Within r²SCAN+rVV10, SnIn4O8 (C2/m) ([001] axis strained by -2.4%, remaining dimensions unchanged) is found to have a calculated Eg^dir of 2.102 eV. Within HSE06, half-Heusler PtHfGe (at a pressure of 5 GPa) is found to have a calculated Eg^dir of 2.371 eV. TiKF5 (Immm) (constrained to the KZrF5 lattice) was studied in HSE06, where its calculated Eg^dir equals 6.356 eV. Within WC, AlIrOsTi (F-43m) (remark: doubtful: the gap is so narrow that the bands may be crossed or inverted) is found to have a calculated Eg^dir of 0.580 eV. Within SOGGA11-X, Sn2PbZnP3Sb (P1) (biaxial ε∥ = -1%, (100) plane) is found to have a calculated Eg^dir of 2.508 eV. Measurements on unstrained AlP (zincblende, F-43m) find a smallest direct gap of 3.62 eV (300 K, excitonic gap, photoluminescence). Within LDA, zinc-blende aluminium phosphide (biaxial ε∥ = +0.5%, (110) plane) is found to have a calculated Eg^dir of 3.109 eV. Within AK13, ordered Ge0.5Si0.5O2 (Cmmm) is found to have a calculated Eg^dir of 4.097 eV. Measurements on unstrained Bi2OS2 (tetragonal layered, CeOBiS2 type, P4/nmm) find a band gap of 0.99 eV (powder, diffuse reflectance). Bi2OS2 (P4/nmm) (biaxial ε∥ = +1.5%, (110) plane) was studied in rSCAN, where its calculated Eg^dir equals 1.102 eV. Within DD-r²SCANH, SrO3 (Aea2) is found to have a calculated Eg^dir of 6.568 eV. Within HSE06, cadmium metatantalate (Imm2) (constrained to the ZnTa2O6 lattice) is found to have a calculated Eg^dir of 4.518 eV. Hf3TeSe5 (P31m) was studied in rev-vdW-DF2, where its calculated Eg^dir equals 1.129 eV. Within vdW-DF3-opt2, SnGe3SeTe3 (R3m) is found to have a calculated Eg^dir of 0.400 eV. Within HSE06, NbRb2SeBr3Cl2 (Fmm2) is found to have a calculated Eg^dir of 2.415 eV. Within WC, ordered Si0.5Ge0.5 (P-3m1) (remark: doubtful: the gap is so narrow that the bands may be crossed or inverted) is found to have a calculated Eg^dir of 0.039 eV. WPbCaO6 (P312) (constrained to the SrPbWO6 lattice) was studied in HISS, where its calculated Eg^dir equals 3.511 eV. Within HSE12s, AgIn2AsTe2 (I-4m2) is found to have a calculated Eg^dir of 0.576 eV and a mh* (harmonic average over directions) of 0.144 m_0. rhombohedral aluminium carbide (+3% uniaxial strain parallel to [11-20]) was studied in RS-DDH, where its calculated Eg^dir equals 2.797 eV. Within HSE06, Cd2ZnO3 (Cc) is found to have a calculated Eg^dir of 1.264 eV. MgSr2O2ClBr (I4mm) was studied in DD-PBE0, where its calculated Eg^dir equals 6.799 eV. ZnCa2AsSb (Cmc2_1) was studied in HISS+SOC, where its calculated Eg^dir equals 1.271 eV. Within HSE06, ZnPb2Cd2Se5 (R3m) is found to have a calculated Eg^dir of 1.643 eV. Within HSE06, Cu2SOH2 (Pmn2_1) is found to have a calculated Eg^dir of 2.431 eV. BiAgF4 (I4_1/amd) (biaxial ε∥ = +0.8%, (001) plane) was studied in HSE06, where its calculated Eg^dir equals 5.062 eV, its elastic strain energy equals 0.703 meV atom⁻¹ and its ⟨σ∥⟩ (tension positive) equals 0.899 GPa. Within HSE06+D3(BJ), titanium triselenide (P2_1/m) (+3.6% [010]/[100] shear strain) is found to have a calculated Eg^dir of 0.622 eV. Within DD-PBE0, MoCaSrBaO6 (F-43m) is found to have a calculated Eg^dir of 4.074 eV. Within PBEsol, AlGa6P5As2 (R3m) is found to have a calculated Eg^dir of 1.228 eV. In2TeSe (Cm) was studied in optB88-vdW (remark: doubtful: it relaxed to a cell whose proportions differ from the given one's by over 8%), where its calculated Eg^dir equals 0.663 eV. Within DD-RSH-CAM, LaCaNaBr6 (P3) is found to have a calculated Eg^dir of 6.239 eV. spinel cadmium indate (Fd-3m) (biaxial ε∥ = -1%, (110) plane) was studied in vdW-DF-cx, where its calculated Eg^dir equals 0.976 eV. As measured, unstrained CdSnAs2 (chalcopyrite, I-42d) has a band gap of 0.26 eV. chalcopyrite CdSnAs2 (I-42d) (-1% biaxial strain in the (100) plane) was studied in HSE06, where its calculated Eg^dir equals 0.296 eV, its elastic strain energy equals 1.435 meV atom⁻¹ and its ⟨σ∥⟩ (tension positive) equals -0.773 GPa. Experiment gives unstrained Ca3N2 (α, anti-bixbyite, Ia-3) a band gap of 1.55 eV. calcium nitride (P-3m1) (biaxial ε∥ = +2.4%, (10-10) plane) was studied in evGW@r²SCAN, where its calculated Eg^dir equals 3.113 eV. GaIn3P3As (Pm) (at a pressure of 2 GPa) was studied in N12-SX, where its calculated Eg^dir equals 1.601 eV.